DFT results

compound, space group, case, functional, remark, result, experiment
KAsS3, "P2_1, monoclinic", -, BLYP+D3(BJ), -, computed max. energy gap near EF 1.887 eV; computed energy gap between occupied and unoccupied states 1.887 eV, -
Al2Ga5As2Sb5, "P1, triclinic", -, GW (G0W0 from r2SCAN), -, computed max. energy gap near EF 0.982 eV; computed energy gap between occupied and unoccupied states 0.982 eV, -
NiRb2Cl5, "I4mm, tetragonal", "K-for-Rb substitution, 1 of 8 replaced", hybrid DFT (HSE06), -, computed max. energy gap near EF 1.730 eV; computed energy gap between occupied and unoccupied states 1.730 eV; cell spin magnetic moment 4 μ_B; maximum site-projected spin moment 0.969 μ_B, -
VLa2MgO6, "R-3, rhombohedral", "neutral O vacancy defect, supercell of 30 atoms", HISS, doubtful, computed max. energy gap near EF 1.303 eV, -
C2NH8Br, "P2_1/m, monoclinic", "As-for-N substitution, 1 of 4 replaced", DSH, -, computed max. energy gap near EF 7.779 eV; computed energy gap between occupied and unoccupied states 7.779 eV, -
HgAg4Ge2S7, "Cc, monoclinic", "Bi-for-S substitution (site 2 of 7), 1 of 14 replaced", hybrid DFT (HSE06), "doubtful: a missing or small moment may come from starting with too little spin, or none", computed max. energy gap near EF 0.396 eV; computed energy gap between occupied and unoccupied states 0.000 eV; cell spin magnetic moment 0.000 μ_B; maximum site-projected spin moment 0.000 μ_B, -
Zn2MgO3, "Amm2, orthorhombic", "Mn-for-Zn substitution (site 3 of 4), 1 of 8 replaced", rVV10, doubtful, computed max. energy gap near EF 0.333 eV, "Zn2MgO3 (alloy, P63mc): band gap = 3.99 eV (film, optical transmission)"
Zn3MgO4, "Cmmm, orthorhombic", -, hybrid DFT (HSE06), -, computed max. energy gap near EF 3.101 eV; computed energy gap between occupied and unoccupied states 3.101 eV, "Mg0.25Zn0.75O (alloy, wurtzite, P63mc): band gap = 3.8 eV (film, 300 K, optical absorption)"